First-principles data

Compound & Symmetry & System & Theory & Remark & Result & measured \\
\hline
FeMnCaP$_{2}$(100) surface & I-4m2, no. 119 & 3.8 Å thin film & PBEsol & doubtful & work function 4.04 eV & - \\
half-Heusler CoVSb & - & - & PBEsol & - & largest spin moment on one atom 1.060 μB & - \\
schafarzikite-type zinc antimonite & - & Al substituting for Zn (Al$_\text{Zn}$), 1 out of 4 & revPBE+D3(BJ) & doubtful & net spin moment of the cell 0.156 μB; largest spin moment on one atom 0.016 μB & - \\
marcasite-type ruthenium diantimonide(010) surface & - & 6.7 Å thin film & HSEsol & doubtful: the step to a band edge, which was taken from another method's bands, may not hold here & calculated smallest direct gap 0.515 eV & bulk RuSb2 (orthorhombic marcasite-type, Pnnm): smallest direct gap 0.79 eV (single crystal, along c, infrared reflectivity) \\
BaSbCl(010) surface & Cc, no. 9 & 5.3 Å thin film & PBE & doubtful: the cells may differ in a second way, such as a distortion that only some of them made, so their differences needn't come from the stated change & mean distance to the nearest neighbour 2.871 Å; distance between the film's outermost nuclei 6.358 Å; shortest distance between two atoms 2.680 Å & - \\
Ni$_{6}$BSi$_{2}$ & P-62m, no. 189 & - & PBE & - & density of states within about 0.4 eV of the Fermi level 0.459 states/eV per atom & - \\
Pt$_{4}$Pd$_{2}$Ge$_{3}$ & Amm2, no. 38 & - & PBE & doubtful: it includes the strain energy of another functional's geometry & formation energy -0.37 eV/atom & - \\
CrMoSi$_{2}$(001) surface & P2$_{1}$, no. 4 & 14.1 Å thin film & PBEsol & - & magnetic moment 0.22 μB/atom & - \\
InGa2Al2As5 & Cm & - & LDA & - & volume 23.2 Å³/atom & - \\
KNi2Se2 & I4/mmm & (100) surface, 5.8 Å film & PBEsol & - & density of states within about 0.2 eV of the Fermi level 1.172 states/eV per atom & - \\
Al$_{2}$AsSb(11-20) surface & P3m1, no. 156 & 4.2 Å thin film & PBEsol & doubtful: it includes the strain energy of another functional's geometry & surface energy 0.57 J/m2 & - \\
MoGeSi & I4mm & - & MACE-MPA-0 (machine-learned potential) & - & shear modulus (Hill average) 143.7 GPa; Young's modulus (Hill average) 344.1 GPa; elastic constant C11 381.8 GPa; elastic constant C12 116.4 GPa; elastic constant C13 84.61 GPa; elastic constant C33 372.0 GPa & - \\